| compound | space group | case | experiment | functional | remark | atomic volume [Å^3/atom] |
|---|---|---|---|---|---|---|
| Zr4Se3S5 | Cm | - | - | r2SCAN+D3(BJ) | - | 24 |
| CaBi2S2O2 | Cm | - | - | r²SCAN | - | 24 |
| Y4Pt3Pd | P4/mmm | - | - | PET-OMat-S (machine-learned potential) | - | 21 |
| CuGaSn2O6 (copper gallium tin oxide) | R3, No. 146 | - | - | r²SCAN | - | 11 |
| FePt2Cd | P4/mmm | - | - | r²SCAN | - | 16 |
| BiYNa2Te3Se | Pm, No. 6 | -1% (010) biaxial strain | - | PET-MAD-S 1.6 (machine-learned potential) | - | 31 |
| ordered Rb0.5Li0.5CuBr2 | I222, No. 23 | - | - | HSEsol | - | 29 |
| SnPb2STeSe | Imm2, No. 44 | - | - | LDA | - | 27 |
| Rh-Zn-In compound RhZn2In | I-4m2, No. 119 | - | - | HSE06 | - | 16 |
| Y-Hg-Ga-Al compound YHgGa2Al | F222, No. 22 | - | - | r2SCAN+D3(BJ)-ATM | - | 20 |
| rutile IrO2 | - | - | volume 10.68 Å³/atom (diffraction) | HSE06 | - | 10 |
| changchengite (BiIrS) | - | - | - | PET-MAD-S 1.6 (machine-learned potential) | - | 20 |
| Ba-Pt-Zn-Ga compound BaPtZn2Ga | I4mm, No. 107 | - | - | PBEsol | - | 21 |
| ZrTiAs (zirconium titanium arsenide) | I4/mmm, No. 139 | - | - | r2SCAN+D3(BJ)-ATM | - | 17 |
| FeTaSe3 | P21/m | - | - | rVV10 | not the ground state | 21 |
| CsLu2F7 (cesium lutetium fluoride) | Cmmm, No. 65 | - | - | optB88-vdW | - | 17 |
| ordered GeS0.2Se0.4Te0.4 | R3m, No. 160 | -1% (0001) biaxial strain | - | PET-OMat-S (machine-learned potential) | - | 25 |
| ordered Rb0.5K0.5Se3At | R3, No. 146 | - | - | PBEsol | - | 44 |
| ZnMoO4 | P21/c | - | ZnMoO4 (P-1): volume 14.27 Å³/atom (diffraction) | PET-OMAD-S (machine-learned potential) | doubtful: the cell may not be fully relaxed | 26 |
| half-Heusler RuZrTe | - | +0.8% [111] uniaxial strain | - | WC | - | 21 |
| A15 Nb3Os | Pm-3n | - | volume 16.93 Å³/atom (diffraction) | PBEsol | - | 17 |
| hcp Ag | P63/mmc | - | volume 17.81 Å³/atom (diffraction) | r2SCAN+SOC | - | 17 |
| V-Mo compound V6Mo | R-3, No. 148 | -3% (0001) biaxial strain | - | r²SCAN | - | 13 |
| CaNa2GeCl6 | R3, No. 146 | 0.5 GPa | - | MACE-MPA-0 (machine-learned potential) | - | 26 |
| MnSnN2 | I-42d | - | - | r²SCAN | not the ground state | 14 |
| LiHg2TlSe4 (lithium mercury thallium selenide) | I-42m, No. 121 | - | - | optB88-vdW | - | 30 |
| ordered Ge0.8Si0.2 | C2/m, No. 12 | - | - | PBEsol | - | 22 |
| La2Ba2O2Se3 | C2/m, No. 12 | - | - | r²SCAN | - | 28 |
| ScBiSb2S6 | R3m, No. 160 | - | - | r2SCAN+D3(BJ)-ATM | - | 24 |
| Ga2BAs3 | I-4m2, No. 119 | - | - | PBEsol | - | 19 |
| ordered Hg0.2Zn0.8S0.2Te0.8 | R3m, No. 160 | -0.5% [1-100] uniaxial strain | - | Stillinger-Weber (force field) | - | 27 |
| zinc-blende BeS | - | +1% (110) biaxial strain | - | PET-MAD-S 1.6 (machine-learned potential) | - | 15 |